{"compound": "orthorhombic Cs3KO6Rb2", "space_group": "No. 44", "method": "SevenNet-l3i5 (machine-learned potential)", "atomic volume [Å³/atom]": 25}
{"compound": "BaCu2O2", "space_group": "I41/amd", "system": "-1.5% biaxial strain in the (110) plane", "method": "HSE06 hybrid DFT", "computed minimum direct band gap [eV]": 2.527, "elastic strain energy [meV per atom]": 2.701, "average in-plane stress (tensile positive) [GPa]": -1.665}
{"compound": "rhombohedral AsInPSb", "space_group": "No. 160", "system": "at 4 GPa", "method": "LDA+SOC", "density of states within about 0.2 eV of the Fermi energy [states/eV per atom]": 0.252, "mean Fermi velocity ⟨v_F⟩ [10⁵ m/s]": 5.374}
{"compound": "Cu2ZnSiS4", "space_group": "Pmn21", "system": "+1.5% uniaxial strain along [010]", "method": "r2SCAN meta-GGA", "atomic volume [Å³/atom]": 18, "experimental value": "unstrained Cu2ZnSiS4 (Pmn21): volume = 18.26 Å³/atom (296 K, diffraction)"}
{"compound": "tetragonal Pb3Se5Sn2", "space_group": "No. 139", "system": "+1% biaxial strain in the (001) plane", "method": "r2SCAN meta-GGA", "lattice parameter a [Å]": 4.371, "unit cell dimension c [Å]": 30.54, "D_calc [g/cm3]": 7.138, "average nearest-neighbor distance [Å]": 3.019, "minimum first-shell distance around Se [Å]": 2.990, "longest Se–X distance (X = first-shell neighbor) [Å]": 3.138}
{"compound": "tetragonal AgGdOS", "space_group": "No. 129", "method": "DFT (PBEsol)", "lowest optical phonon frequency at Γ (imaginary shown as negative) [cm⁻¹]": 22.90}
{"compound": "trigonal GeS2SnTe2", "space_group": "No. 164", "method": "r2SCAN meta-GGA", "density of states within about 0.2 eV of the Fermi energy [states/eV per atom]": 0.336}
{"compound": "rhombohedral Cl6KNa2Y", "space_group": "No. 146", "system": "+3% biaxial strain in the (0001) plane", "method": "r2SCAN meta-GGA", "computed minimum direct band gap [eV]": 5.870}
{"compound": "cubic perovskite NbO3Sr", "space_group": "No. 221", "system": "+2% biaxial strain in the (001) plane, other dimensions held", "method": "optB88-vdW", "density of states within about 0.2 eV of the Fermi energy [states/eV per atom]": 0.261}
{"compound": "tetragonal AuGeInS4", "space_group": "No. 82", "system": "on the lattice of AgInGeS4", "method": "HSE06 hybrid DFT", "computed energy band gap [eV]": 2.0}
{"compound": "fluorite-type tin dioxide", "space_group": "No. 225", "method": "DFT (PBEsol)", "total energy with respect to the Pbcn structure [meV per atom]": 213.8}
{"compound": "L21 FeGaNi2", "system": "spins tetrahedral", "method": "DFT (PBEsol)", "magnetic moment per atom [μ_B/atom]": 0.0, "experimental value": "FeGaNi2 (orthorhombic martensite): saturation moment per atom = 0.792 μB (5 K)"}
{"compound": "monoclinic carbon tetrabromide", "system": "at 8 GPa", "method": "PET-OMAD-S+D3(BJ) (machine-learned potential)", "atomic volume [Å³/atom]": 20, "experimental value": "CBr4 (C2/c) at ambient pressure: volume = 31.88 Å³/atom (diffraction)"}
{"compound": "orthorhombic CdClCs2I3", "space_group": "No. 71", "method": "DFT (PBEsol)", "computed minimum direct band gap [eV]": 2.140}
{"compound": "monoclinic Al3N4Sb", "space_group": "No. 8", "method": "DFT (PBEsol)", "atomic volume [Å³/atom]": 14}
{"compound": "In8Ge3", "space_group": "C2/m", "method": "vdW-DF-C09", "remark": "doubtful", "density of states within about 0.4 eV of the Fermi energy [states/eV per atom]": 0.423}
{"compound": "cubic antiperovskite Ca3GeO", "space_group": "No. 221", "system": "+1% biaxial strain in the (001) plane", "method": "HSE12s", "remark": "doubtful", "median energy of optical transitions [eV]": 2.768}
{"compound": "tetragonal silica", "space_group": "No. 141", "system": "started as anatase", "method": "MACE-MPA-0+D3(BJ) (machine-learned potential)", "formation enthalpy [eV atom⁻¹]": -2.8, "experimental value": "SiO2 (alpha quartz, P3121): formation enthalpy = -910.7 kJ/mol, or -3.146 eV/atom (single crystal, 298.15 K)"}
{"compound": "orthorhombic PtSi2Zr2", "space_group": "No. 71", "method": "DFT (PBEsol)", "density of states within about 0.2 eV of the Fermi energy [states/eV per atom]": 0.557, "Hill-averaged shear modulus G_H [GPa]": 104.1, "Young's modulus (Voigt–Reuss–Hill average) [GPa]": 261.2, "ν_VRH": 0.255, "polycrystalline P-wave velocity [km s⁻¹]": 6.045, "isotropic aggregate V_S [km s⁻¹]": 3.466}
{"compound": "Ba2Mg4AlSn3", "space_group": "P-4m2", "method": "r2SCAN meta-GGA", "density of states within about 0.2 eV of the Fermi energy [states/eV per atom]": 0.332}
{"compound": "hexagonal Ge6Ni6Ti", "space_group": "No. 191", "method": "PBEsol+DMFT", "long-time d-shell moment in the paramagnet (maximum over sites) [μB]": 0.423, "max. d-shell μ_inst [μB]": 1.651, "ratio of the quasiparticle effective mass to the band mass": 1.337}
{"compound": "tetragonal P4SiSnZn2", "space_group": "No. 82", "method": "rVV10+U", "atomic volume [Å³/atom]": 21}
{"compound": "cubic CrNi4Se8", "space_group": "No. 216", "method": "DFT (PBEsol)", "remark": "not the ground state", "magnetic moment per atom [μ_B/atom]": 0.2}
{"compound": "orthorhombic Nb6PbS16", "space_group": "No. 38", "system": "at 2 GPa", "method": "HSE06 hybrid DFT", "computed energy band gap [eV]": 0.0}